DFT results

Calculations on Pd5Rh8Te5 (I4/m, No. 87) with DFT (r2SCAN) yield a net magnetic moment of 0.00 μB/atom.

With r2SCAN+rVV10, we obtain for Cl6CuLiRb2 (Fm-3m, No. 225) a calculated least direct gap of 0.48 eV.

With DFT (r2SCAN), we obtain for Sr2CaMoO6 (P21/c) an electronic permittivity by r2SCAN of 4.29.

With DFT (r2SCAN), we obtain for MnNi3N (Pm-3m) a largest atomic moment of 4.13 μB, a magnetisation of 1.19 T, a size of the spin polarisation at Fermi level of 67 % and a lead of parallel spins over the best other order of 57 meV per magnetic atom.

Calculations on AlF6LiMg (P312, No. 149) with hybrid DFT (HSE06) yield a volume of 9.7 Å³/atom.

With DFT (r2SCAN), we obtain for F6Hg2Mn2O (Fd-3m, No. 227) a formation energy of -2.13 eV/atom.

Calculations on IK3P2Pd (P21/m, No. 11) with r2SCAN+rVV10 yield a formation energy of -0.89 eV/atom.

Calculations on F6InV (Imma, No. 74) with PET-OMat yield a rise of pressure for each kelvin at fixed volume and 300 K by a learned potential of 0.03 MPa/K.

With DFT (r2SCAN), we obtain for half-Heusler AuMgSn (F-43m, No. 216) a volume of 22.2 Å³/atom. Experimentally, AuMgSn (F-43m) has a volume of 21.95 Å³/atom (diffraction).

Calculations on Cu2P2Th (Pnma, No. 62) with DFT (r2SCAN) yield a calculated band gap of 0.00 eV.

With DFT (r2SCAN), we obtain for allabogdanite (Fe2P) (Pnma) a density of 7.12 g/cm³, an energy above competing phases of 7 meV/atom, a cohesive energy of 4.56 eV/atom and a states at Fermi level of 0.23 per eV per atom. Measurements on it find a density of 6.86 g/cm³ (allabogdanite).

With r2SCAN+U, we obtain for Cs5Co2F12 (P4/m) (remark: the magnetic order is undecided) a largest atomic moment of 3.14 μB, a magnetisation of 0.15 T and a lead of parallel spins over the best other order of 0.0 meV per magnetic atom.

With r2SCAN+rVV10, we obtain for Ag2Br4Cd (I-4, No. 82) a bulk modulus of 20 GPa.

With DFT (r2SCAN), we obtain for CsGaH2 (Cmcm, No. 63) a density of 3.77 g/cm³, an energy above competing phases of 18 meV/atom and a cohesive energy of 2.36 eV/atom.

With DFT (r2SCAN), we obtain for GdRh (Pm-3m, No. 221) a density of 10.55 g/cm³, a cohesive energy of 5.51 eV/atom and a states at Fermi level of 0.40 per eV per atom.

Calculations on sulvanite Cu3NbSe4 with r2SCAN+rVV10 yield a highest vibration at Γ, without the longitudinal shift of 317 cm⁻¹.

With DFT (r2SCAN), we obtain for As4Fe3Sr2 (Ccce, No. 68) a largest atomic moment of 2.88 μB, a magnetisation of 0.15 T, a size of the spin polarisation at Fermi level of 24 % and a lead of parallel spins over the best other order of -233.3 meV per magnetic atom.

Calculations on AgNa3O2 (Ibam, No. 72) with r2SCAN+rVV10 yield a volume of 14.2 Å³/atom. As measured, it has a volume of 14.68 Å³/atom (diffraction).

With r2SCAN+D4, we obtain for F6OS2Si (P1, No. 1) (remark: or more) an electron mass in the heaviest direction of 50 mₑ and a hole mass in the heaviest direction of 50 mₑ.

With DFT (r2SCAN), we obtain for Cl7KOsPd (P42/mmc, No. 131) a net magnetic moment of 0.00 μB/atom.

With HSEsol, we obtain for K3P (P63/mmc, No. 194) a calculated band gap of 0.84 eV.

Calculations on CaZn2In (Pmma) with the RPA on formation and cohesion (on PBEsol's orbitals) yield a cohesive energy by the RPA of 1.79 eV per atom.

Calculations on VF2 (P-3m1) with r2SCAN+rVV10 yield a volume of 12.0 Å³/atom. When VF2 (P42/mnm) is measured, the volume is 12.44 Å³/atom (diffraction).

Calculations on SnF3 (Fm-3m) with DFT (r2SCAN) yield a density of 3.54 g/cm³, an energy above competing phases of 36 meV/atom and a cohesive energy of 4.04 eV/atom.